At the WC level, Ni2SiO4 in Fd-3m (spins ferromagnetic) shows a maximum site-projected spin moment of 1.561 μB. In the lab, Ni2SiO4 (Pnma) shows an ordered moment of 2.03 μB (for Ni, 2 K, neutron powder diffraction).